Calculated properties

alpha-Pt2Si; LDA; E_form: -0.8 eV atom⁻¹; vs lab value: formation enthalpy = -190 kJ/mol (298.15 K, calorimetry)
PbSb2O6-type CaSb2O6 in P-31m; WC; calculated bandgap energy: 2.9 eV; vs lab value: band gap = 5.0 eV (powder, optical)
WCaO4 in I4_1/amd; PET-OMAD-S (machine-learned potential); G_Hill: 27.13 GPa; E_VRH: 72.82 GPa; c11: 147.9 GPa; c12: 34.32 GPa; c13: 45.61 GPa; c33: 144.5 GPa; vs lab value: WCaO4 (I41/a): Young's modulus = 96 GPa; WCaO4 (tetragonal, I41/a): shear modulus = 37.41 GPa (293 K, Hill average of measured adiabatic single-crystal elastic constants)
TiVC2 in P4/mmm; PBEsol; room-temperature resistivity: 28 micro-ohm cm
α-Ti; LDA; basal-plane ρλ: 12.41 10⁻¹⁶ Ω m²; (ρλ)_c: 9.658 10⁻¹⁶ Ω m²
AuScGe in P6_3mc, (0001) plane strained biaxially by -4.5%; PBEsol; a-axis lattice constant: 4.116 angstrom; cell length c: 7.093 angstrom; D_calc: 10.04 g/cc; average distance from each atom to its closest neighbor: 2.577 angstrom; shortest bond length from Ge to its first coordination sphere: 2.491 angstrom; longest Ge bond length in the first coordination shell: 3.213 angstrom; vs lab value: unstrained AuScGe (P63mc): a = 4.308, c = 6.846 Å (X-ray diffraction)
CuScS2 in P3m1, +1.6% [0001] uniaxial strain; PET-OMat-S+D3(BJ) (machine-learned potential); average κL at room temperature: 4.615 W/(m·K); phonon thermal conductivity perpendicular to the c-axis at room temperature: 5.063 W/(m·K); c-axis component of the lattice thermal conductivity tensor at room temperature: 3.720 W/(m·K); isotropic average of the lattice thermal conductivity tensor at room temperature in the absence of isotopic disorder: 4.636 W/(m·K)
CaF2 in Fm-3m; RPBE; electron effective mass m*: 0.56 m_0
AuCs in Pm-3m; LDA; electron effective mass m*: 0.21 m_0
cubic Laves phase Be2Ta; AM05; density of electronic states g(E) within roughly 0.2 eV on either side of the Fermi level: 0.648 states/eV per atom
delafossite CuAlO2 in R-3m; LDA; V/N: 10 Å³/atom; vs lab value: volume = 10.04 Å³/atom (diffraction)
ZrN in P63/mmc; r²SCAN (remark: doubtful); mean Fermi speed: 4.652 10⁵ m/s